DFT results

ordered W0.5Mo0.5S2 (No. 12), two-dimensional structure, 2 layers / PBE+D3(BJ) / VBM depth below vacuum 5.34 eV
gallium(II) sulfide (No. 166), two-dimensional structure, 1 layer / LDA / VBM depth below vacuum 6.28 eV; vs expt.: GaS (P63/mmc): ionisation energy = 6.5 eV (ultraviolet photoemission in ultrahigh vacuum)
ordered Mg0.25Cd0.5Zn0.25S (No. 156), (11-20) slab, 8.0 Å film / revPBE+D3(BJ) / VBM depth below vacuum 6.12 eV
In3AsSb2 (Imm2), (010) surface, 20.7 Å film / PBE+D3 / VBM depth below vacuum 4.50 eV
Pb4SnS3Te2 (No. 107), (010) slab, 9.3 Å film / optB88-vdW / VBM depth below vacuum 4.16 eV
PbZnO2 (P4mm), sheet, 2 layers / PBE (remark: doubtful) / VBM depth below vacuum 4.11 eV
ScBiSb2Te6 (No. 8), two-dimensional structure, 3 layers / rVV10 (remark: doubtful) / VBM depth below vacuum 5.62 eV
ordered Ga0.2Al0.8As0.8Sb0.2 (No. 160), (11-20) slab, 8.2 Å film / PBE / VBM depth below vacuum 5.08 eV
GeSb2Se2Te2, neutral Te-on-Se antisite (3-fold site) in a sheet, 28-atom cell / PBEsol (remark: doubtful) / VBM depth below vacuum 5.51 eV
diamond cubic Si (Fd-3m), (110) surface, 9.7 Å film, hydrogen-capped / r2SCAN / VBM depth below vacuum 4.88 eV
ordered LiTa0.5Nb0.5O3 (No. 148), (11-20) slab, 5.2 Å film / PBE (remark: doubtful: the cells may differ in a second way, such as a distortion that only some of them made, so their differences needn't come from the stated change) / VBM depth below vacuum 6.64 eV
KF (Fm-3m), (001) surface, 8.1 Å film / PBE+D3 / VBM depth below vacuum 5.91 eV; vs expt.: KF (Fm-3m): ionisation energy = 10.44 eV (photoelectric threshold)
Ge2SSe (P21/m), sheet, 3 layers / LDA / VBM depth below vacuum 4.94 eV; vs expt.: Ge2SSe (alloy, Pnma): ionisation energy = 5.6 eV (XPS)
ThAgPO (No. 129), (100) slab, 4.0 Å film / r2SCAN / VBM depth below vacuum 4.06 eV
BiSbTe3 (No. 160), two-dimensional structure, 2 layers / PBE+D3 (remark: doubtful) / VBM depth below vacuum 4.78 eV
PAsO4 (No. 62), two-dimensional structure, 2 layers / LDA / VBM depth below vacuum 9.00 eV
InGaSbAs (P3m1), (11-20) surface, 8.6 Å film / PBEsol / VBM depth below vacuum 4.90 eV
Ge2Sn (P-3m1), (10-11) surface, 3.5 Å film, hydrogen-capped / PBE / VBM depth below vacuum 4.40 eV
Na2LiF3 (No. 164), (10-10) slab, 11.0 Å film / LAK / VBM depth below vacuum 7.15 eV
Bi2Te3, sheet / PBEsol / VBM depth below vacuum 5.38 eV
In3P2As (No. 156), (11-20) slab, 10.5 Å film / PW91 / VBM depth below vacuum 5.09 eV
gallium orthophosphate (No. 82), (100) slab, 7.4 Å film / WC / VBM depth below vacuum 8.53 eV
β-cristobalite SiO2 (I-42d), (110) surface, 10.7 Å film / PBE / VBM depth below vacuum 8.16 eV; vs expt.: SiO2 (amorphous): ionisation energy = 9.4 eV
ordered HgSe0.5Te0.5 (No. 26), (010) slab, 7.7 Å film / PBEsol / VBM depth below vacuum 4.92 eV